Calculated properties

When silver dimolybdate (Ag$_2$Mo$_2$O$_7$) in P-1, no. 2 is calculated with r²SCAN0, the unit-cell edge length a is 6.031 Å, the length of lattice vector b is 7.559 Å, the lattice parameter c is 7.682 Å, the unit-cell parameter α is 111.08 °, the β angle is 92.90 ° and the γ is 112.88 °. In the lab, it shows a = 6.091, b = 7.459, c = 7.667 Å (single crystal, 150 K, single-crystal XRD, on the paper's own axes).
When monticellite (calcium magnesium orthosilicate) is calculated with vdW-DF-cx, the unit-cell edge length a is 11.080 Å, the length of lattice vector b is 6.376 Å and the lattice parameter c is 4.835 Å. When it is measured, a = 11.11, b = 6.389, c = 4.828 Å (diffraction, on the paper's own axes).